Simulation summary

Crystal	Symmetry	System	Functional	Remark	Result	experimental value
BaCa2PbS	#123	-	DFT (PBE)	-	enthalpy of formation -1.03 eV/atom	-
Zn4SSe2Te	#39	-	PET-OMat-S (machine-learned potential)	-	modulus of rigidity (Hill average) 26.75 GPa; aggregate Young's modulus Y (VRH) 68.86 GPa; max. Γ phonon freq. (computed cell) 271.3 cm⁻¹; ΔE vs. I-4 order 1.107 meV per atom	-
GaAlN2	P3m1	-1% biaxial strain in the (0001) plane	DFT (PBE)	-	cell volume per atom 11.0 A^3/atom	-
LaCu2Si2	I4/mmm	+1.5% uniaxial strain along [110]	DFT (PBE)	-	near-Fermi-level density of states (DOS, window half-width ≈ 0.2 eV) 0.294 states/eV per atom	-
Sr2Cu3O4I2	#139	-	DFT (r2SCAN)	doubtful	near-Fermi-level density of states (DOS, window half-width ≈ 0.4 eV) 0.190 states/eV per atom; highest spin magnetic moment among all atomic sites 0.614 μ_B	-
ScAuF4	R-3m	-	DFT (PBE)	-	m_e* 0.70 m_e	-
MnClI	-	nanosheet	hybrid DFT (HSE06)	not the ground state	highest spin magnetic moment among all atomic sites 4.530 μ_B	-
SnF2	#225	-	DFT (PBEsol)	-	ε_∞ (isotropic average) 3.858; static refractive index n(0) averaged over directions 1.964; birefringence (n_e − n_o) 0.000	-
ordered Zr0.25Ti0.75O2	#12	-	DFT-LDA	-	calculated min. direct gap 1.921 eV	-
GaPO4	#82	under uniaxial strain of +3.6% in the [110] direction, other dimensions fixed	HSE06@PBE	-	calculated min. direct gap 6.902 eV	unstrained GaPO4 (P3121): band gap 7.1 eV
beta-P4S5	-	under an applied pressure of 2 GPa	hybrid DFT (HSE06)	-	calculated min. direct gap 3.065 eV	-
tetragonal PbTiO3	-	ε_biax = +1% in the (110) plane	DFT (PBEsol)	-	unit-cell parameter a 3.884 Å; unit-cell parameter c 4.233 Å; mass density 7.881 g/cm3; average nearest-neighbor distance 1.998 Å; minimum first-shell distance around Pb 2.503 Å; maximum distance from Pb to its first-shell neighbors 2.817 Å	unstrained PbTiO3 (macedonite, tetragonal, P4mm): density 7.82 g/cm³ (natural mineral); unstrained PbTiO3 (tetragonal, P4mm): a = 3.902, c = 4.147 Å